monoclinic germanium ditelluride (P2₁/c), lattice parameters set to SiTe₂ values by r2SCAN+D3(BJ) (remark: without LO-TO splitting) => highest zone-center phonon frequency 252 cm⁻¹
orthorhombic BaSrZr₂O₆ (Imm2) by MACE-MPA-0 (machine-learned potential) (remark: without LO-TO splitting) => highest zone-center phonon frequency 741 cm⁻¹
tetragonal PtNi₂Co₃ (P4/mmm) by r2SCAN meta-GGA (remark: without LO-TO splitting) => highest zone-center phonon frequency 266 cm⁻¹
Sn2ZrS3Se3 (P3m1), at 1 GPa by rVV10 (remark: without LO-TO splitting) => highest zone-center phonon frequency 310 cm⁻¹
Sc4PAs3 (Cmmm), -1.5% uniaxial strain along [010] by PET-OMat-S (machine-learned potential) (remark: without LO-TO splitting) => highest zone-center phonon frequency 301 cm⁻¹
tetragonal Fe₃Al₂Si (P4/mmm) by DFT (PBEsol) (remark: doubtful: it relaxed to a cell whose proportions differ from the given one's by over 8%; without LO-TO splitting) => highest zone-center phonon frequency 379 cm⁻¹
orthorhombic SrScGa₂ (Amm2) by DFT (PBEsol) (remark: without LO-TO splitting) => highest zone-center phonon frequency 226 cm⁻¹
tetragonal calcium tungstate (I4₁/a), ε_[001] = +2%, uniaxial by DFT (PBEsol) (remark: without LO-TO splitting) => highest zone-center phonon frequency 906 cm⁻¹ [experiment: unstrained CaWO4 (I41/a): highest zone-centre phonon 910 cm⁻¹ (spontaneous Raman)]
monoclinic PbSi₄O₉ (C2) by HSE06 hybrid DFT (remark: without LO-TO splitting) => highest zone-center phonon frequency 1068 cm⁻¹
trigonal InAl₃P₃As (P3m1) by DFT (PBEsol) (remark: without LO-TO splitting) => highest zone-center phonon frequency 447 cm⁻¹
In5GaS8 (I-4), at 4 GPa by DFT (PBEsol) (remark: without LO-TO splitting) => highest zone-center phonon frequency 308 cm⁻¹
inverse perovskite Ca₃SnO, biaxially strained by +1.5% in the (111) plane, cell otherwise fixed by rev-vdW-DF2 (remark: without LO-TO splitting) => highest zone-center phonon frequency 316 cm⁻¹
Ti3TaRu4 (P4/mmm) by DFT (PBEsol) (remark: without LO-TO splitting) => highest zone-center phonon frequency 350 cm⁻¹
rhombohedral MgZn₃O₄ (R3m) by r2SCAN meta-GGA (remark: without LO-TO splitting) => highest zone-center phonon frequency 616 cm⁻¹
cubic IrSbTe (P2₁3) by DFT (PBEsol) (remark: without LO-TO splitting) => highest zone-center phonon frequency 206 cm⁻¹
orthorhombic VWRhNi (Pmmm), lattice parameters set to VWRhPt values by r2SCAN meta-GGA (remark: without LO-TO splitting) => highest zone-center phonon frequency 217 cm⁻¹
trigonal Hf₃S₄Se₂ (P3m1) by HSE06+D3(BJ) (remark: without LO-TO splitting) => highest zone-center phonon frequency 341 cm⁻¹
tetragonal YAu₂Si₂ (I4/mmm), sheared by +6.75% between the [110] and [001] axes by DFT-LDA (remark: without LO-TO splitting) => highest zone-center phonon frequency 511 cm⁻¹
Ni2Ga2Sn (P-3m1), -3% biaxial strain in the (0001) plane by r2SCAN meta-GGA (remark: without LO-TO splitting) => highest zone-center phonon frequency 250 cm⁻¹
trigonal In₅AlP₄Sb₂ (P3m1), ε_[11̄00] = -0.75%, uniaxial by GAM (remark: without LO-TO splitting) => highest zone-center phonon frequency 410 cm⁻¹
A15 tungsten, (001) in-plane biaxial strain of +1.5% by PET-OMat-S (machine-learned potential) (remark: without LO-TO splitting) => highest zone-center phonon frequency 231 cm⁻¹
hexagonal nickel nitride by AM05 (remark: without LO-TO splitting) => highest zone-center phonon frequency 649 cm⁻¹
trigonal TaTiMoS₆ (P3m1) by r2SCAN+D3(BJ) (remark: without LO-TO splitting) => highest zone-center phonon frequency 449 cm⁻¹
monoclinic Cu₂SnO₂ (C2/c), lattice parameters set to Cu₂PbO₂ values by PET-MAD-S 1.6 (machine-learned potential) (remark: without LO-TO splitting) => highest zone-center phonon frequency 543 cm⁻¹